According to r2SCAN, sodium monophosphide (space group P2₁2₁2₁) has a formation energy of -0.51 eV/atom. According to r2SCAN, Sc₃AlO₆ (space group R3̄) has a shear modulus of 95 GPa and a Young's modulus of 246 GPa. At the the bands' velocities (r²SCAN, with PBEsol's spin-orbit correction) level, TiWB₂ (space group Pmc2₁) (spin-orbit: if heavy) shows a plasma energy in r2SCAN, with any correction for spin-orbit coupling of 3.14 eV. At the r²SCAN+rVV10 level, Ba4Se3S (space group I4/mmm) shows a magnetic moment of 0.00 μB/atom. According to HSE06+D3, ZnInSbTe (space group R3m) has a volume of 30.7 Å³/atom. According to r2SCAN, a (310) slab of Nb₂CuAl₃ (space group P4₃32) has a surface energy of 2.38 J/m2. At the anisotropic Eliashberg theory in r²SCAN level, Ho₂Zn (space group I4/mmm) shows a superconducting temperature by anisotropic Eliashberg theory in r2SCAN, with any correction for spin-orbit coupling of 6.1 K. According to a fit to the RPA's screening (on r²SCAN's bands), PZT 75/25 (space group I4mm) has an inverse range of the screening of 1.36 Å⁻¹. At the r²SCANh level, ordered In₀.₅Ga₀.₅N (space group I4̄2d) shows an electronic permittivity of 6.29, a lowest optical vibration at Γ of 145 cm⁻¹ and a highest vibration at Γ, with the longitudinal shift of 689 cm⁻¹. According to r2SCAN, BaLaPb₆ (space group P4/mmm) has a density of 9.94 g/cm³, an energy above competing phases of 14 meV/atom, a cohesive energy of 3.36 eV/atom and a states at Fermi level of 0.66 per eV per atom. At the HSE06 level, C3A (space group R3) shows a volume of 13.8 Å³/atom. In the lab, Ca3Al2O6 (Pm-3m) shows a volume of 13.43 Å³/atom (diffraction). According to r²SCAN, for the best-conducting or the mean polarisation, Rh2In5 (space group C2/m) has an energy of the lowest plasmon for the best-conducting or the mean polarisation of 12.54 eV. According to HSE06+D3, Ag₂SiSeS₂ (space group Cmc2₁) has a magnetic moment of 0.00 μB/atom. At the Boltzmann equation in r²SCAN+rVV10 level, Mg₃SeS₂ (space group Cc) shows a ratio of the best direction's lattice thermal conductivity to the worst's at 300 K by the Boltzmann equation in r2SCAN of 1.21, a lattice thermal conductivity in its worst direction at 300 K by the Boltzmann equation in r2SCAN of 11.58 W/(m K), a mean width of the phonons, as a share of their frequency, at 300 K by the Boltzmann equation in r2SCAN of 0.70 % and a mean lattice thermal conductivity in r2SCAN with dispersion forces at 300 K of 12.82 W/(m K). At the Boltzmann equation in the hybrid HSE06 level, β-Y2Si2O7 (space group C2/m) (temperature: 300) shows a mean lattice thermal conductivity at 300 K by the Boltzmann equation in HSE06 of 9.43 W/(m K), a lattice thermal conductivity in its worst direction at 300 K by the Boltzmann equation in HSE06 of 7.31 W/(m K), a ratio of the best direction's lattice thermal conductivity to the worst's at 300 K by the Boltzmann equation in HSE06 of 1.57, a mean width of the phonons, as a share of their frequency, at 300 K by the Boltzmann equation in HSE06 of 1.58 % and a share of the lattice thermal conductivity that is tunnelling between modes at 300 K by the Boltzmann equation in HSE06 of 3.00 %. Experiment gives Y2Si2O7 (C2/m) a thermal conductivity of 6.5 W/(m K) (polycrystal, 295 K, TDTR on single grains). According to r2SCAN, In2Ge2O7 (space group Fd-3m) has a lattice thermal conductivity in its best direction at 300 K by the Boltzmann equation in r2SCAN of 2.54 W/(m K). According to HSE06, Sr₄HfTi₃O₁₂ (space group I4mm) has a density of 5.78 g/cm³ and an energy above competing phases of 19 meV/atom. According to r²SCAN+U, Ni3Fe2(SeO3)6·2H2O (space group P-1) has a formation energy of -1.14 eV/atom. According to HSE06 with spin-orbit coupling, Cd2GeS4 (space group I-42m) has a calculated band gap of 3.11 eV. At the HSE06+D3 level, HgSnS₃ (space group P2₁/m) shows a magnetic moment of 0.00 μB/atom. At the r²SCANh level, In₂V₂O₇ (space group C2/m) shows a calculated band gap of 1.41 eV. According to Meep, on r²SCAN+rVV10 with the gap of HSE06, γ-caesium lead iodide has a wire-grid extinction ratio at 248 nm of 11.2 dB and a wire-grid transmittance at 248 nm of 45 %. At the r2SCAN level, a (112) slab of TcFe₆Si (space group Cmmm) shows a surface energy of 2.50 J/m2. According to r2SCAN, ScGaO₃ (space group C2/m) has a surface energy of the lowest termination of the easiest face of 0.68 J/m². According to Boltzmann equation in r²SCAN, with Al's mass set to 204.4, zinc-blende aluminium phosphide (space group F4̄3m) (temperature: 300, mass of: Al, mass: 204.4) has a share of the lattice thermal conductivity that is tunnelling between modes at 300 K by the Boltzmann equation in r2SCAN, with one element's mass changed of 0.00 %, a share of the heat-carrying phonons' scattering that is by four-phonon collisions at 300 K by the Boltzmann equation in r2SCAN, with one element's mass changed of 23.0 %, a free path beyond which half of the heat is carried at 300 K by the Boltzmann equation in r2SCAN, with one element's mass changed of 902.0 nm, a lattice thermal conductivity along a at 300 K by the Boltzmann equation in r2SCAN, with one element's mass changed of 121.97 W/(m K), a lattice thermal conductivity along b at 300 K by the Boltzmann equation in r2SCAN, with one element's mass changed of 121.97 W/(m K) and a lattice thermal conductivity along c at 300 K by the Boltzmann equation in r2SCAN, with one element's mass changed of 121.97 W/(m K). At the r2SCAN level, Sc₅Sb₃ (space group P6₃/mcm) shows a density of 5.35 g/cm³, an energy above competing phases of 10 meV/atom, a cohesive energy of 4.42 eV/atom and a states at Fermi level of 0.61 per eV per atom. At the r2SCAN level, a (001) slab of CsPrTa₂O₇ (space group P4/mmm) shows a surface energy of 0.28 J/m2. According to r²SCAN+rVV10, Sr2As (space group R-3m) (remark: the magnetic order is undecided) has a largest atomic moment of 0.07 μB, a magnetisation of 0.07 T and a size of the spin polarisation at Fermi level of 39 %. According to r²SCAN+DMFT at 600 K with a fixed double counting, AlB2-type chromium diboride (space group P6/mmm) has a resistivity's change with a tenth of the assumed scattering rate of 44 %, a paramagnet's power factor at 600 K by DMFT of 0.0 μW/(cm K²) and a paramagnet's electronic thermal conductivity at 600 K by DMFT of 24.4 W/(m K). According to HSE06, GdRhTe (space group F4̄3m) has a calculated band gap of 0.78 eV. According to r2SCAN, a (312) slab of Sc₃PtSi₃ (space group Pnma) has a surface energy of 1.55 J/m2. At the PBEsol level, the (10-14) surface of Y2CH (space group R-3m) shows a surface energy of 1.13 J/m2.